formula, space group, case, experimental value, theory, remark, result
BeAg2TiO4, I-42m, -, -, DFT-PBEsol, doubtful, hole mass (harmonic mean over directions) 2.016 m_e
CaC2-type yttrium dicarbide, -, biaxially strained by -2% in the (001) plane, -, SOGGA, without LO-TO splitting, highest zone-center phonon frequency 1626 cm⁻¹
LaHg3Al, I4mm, +0.5% biaxial strain in the (001) plane, -, DFT-PBEsol, -, volume 23.5 Å³ per atom
RbNaAuSb, "Ama2, No. 40", -, -, PET-OMAD-S (machine-learned potential), without LO-TO splitting, highest zone-center phonon frequency 184 cm⁻¹
PdNiGe₂, "Pmc2₁, No. 26", at the lattice parameters of CoNiGe₂, -, DFT (r2SCAN), -, density of states within about 0.2 eV of the Fermi level 0.256 states/eV per atom
Zr₄Si₂CN, "P3̄m1, No. 164", at the lattice parameters of Ti₄Si₂CN, -, HISS, -, density of states within about 0.2 eV of the Fermi level 0.239 states/eV per atom
ZnSiN2, I-42d, -, "ZnSiN2 (Pna21): refractive index 2.18 (film, at 676.4 nm, in the basal plane, TM guided mode, assumed to be n_y)", LDA+U, -, mean electronic relative permittivity 4.989; long-wavelength refractive index (mean over directions) 2.233; birefringence (extraordinary less ordinary index) -0.021
MgHgO₂, "R3̄m, No. 166", -, -, DFT (LDA), doubtful: it includes the strain energy of another functional's geometry, formation energy -1.80 eV per atom
HfNiSi, "I4/mmm, No. 139", -, -, DFT (r2SCAN), -, density 10.04 g/cm³; mean distance to the nearest neighbour 2.472 Å; lattice constant a 3.699 Å; lattice constant c 12.83 Å; mean distance from the Hf site to its 9 nearest neighbours 2.786 Å
CsInBr2, R-3m, +1.5% biaxial strain in the (0001) plane, -, DFT (r2SCAN), -, strain normal to the (0001) plane -2.388 %
BTe, "Fmm2, No. 42", -, -, DD-RSH-CAM, -, theoretical band gap 2.04 eV
SrYGa4, F-43m, -, -, vdW-DF2, -, density of states within about 0.4 eV of the Fermi level 0.581 states/eV per atom
CoMnB, Fmmm, -, -, r2SCAN+rVV10, -, density of states within about 0.4 eV of the Fermi level 0.681 states/eV per atom; spin polarisation near the Fermi level -22.93 %; largest spin moment on one atom 1.810 μB
Ag2InSnSb2, R3m, "-2.25% uniaxial strain along [0001], other dimensions held", -, PET-OMat-S (machine-learned potential), -, lowest optical phonon at the zone centre (negative if imaginary) 27.25 cm⁻¹
SrAg₂In, "F4̄3m, No. 216", -, -, DFT (r2SCAN), -, "density of states within about 0.2 eV of the Fermi level 0.584 states/eV per atom; Drude plasma energy (mean over directions) 5.391 eV; resistivity times mean free path, ρλ (mean over directions) 12.28 10⁻¹⁶ Ω m²"
Pt₂InF₈, "C2/m, No. 12", "+3% (010) biaxial strain, out-of-plane dimension fixed", -, DFT (LDA), -, density of states within about 0.4 eV of the Fermi level 0.253 states/eV per atom
AlB₃P₄, "Cm, No. 8", biaxially strained by -0.8% in the (010) plane, -, DFT-PBEsol, -, "energy relative to the unstrained cell 1.921 meV/atom; mean in-plane stress, positive in tension -2.829 GPa"
AgGa₃As₂Se₂, "P4̄m2, No. 115", biaxially strained by +1.2% in the (110) plane, -, hybrid DFT (HSE06), -, volume 24.4 Å³ per atom
Al₂SSe₂, "I4₁md, No. 109", -, -, r2SCAN+D4, -, mean electronic relative permittivity 4.296; long-wavelength refractive index (mean over directions) 2.073; birefringence (extraordinary less ordinary index) -0.025
RbCl₂F, "P4/mmm, No. 123", "ε_[100] = +0.5%, uniaxial", -, PET-MAD-S 1.6 (machine-learned potential), -, volume 27.0 Å³ per atom
CdS (cadmium sulfide), "R3m, No. 160", -, CdS (F-43m): volume 24.81 Å³/atom (diffraction), DFT (LDA), -, volume 24.4 Å³ per atom
L12 TaRh₃, -, [110]–[001] shear strain: +6.75%, -, optB88-vdW, -, density of states within about 0.2 eV of the Fermi level 0.584 states/eV per atom; mean Fermi velocity 5.018 10⁵ m/s; energy relative to the unstrained cell 39.52 meV/atom; shear stress 12.65 GPa
MgCdZn2TeSe3, Cm, +1.5% shear strain between [010] and [001], -, DFT (r2SCAN), -, static dielectric constant 9.3
ScAl₃Si₂O₁₀, "Pnn2, No. 34", -, -, hybrid DFT (HSE06), -, theoretical smallest direct gap 6.784 eV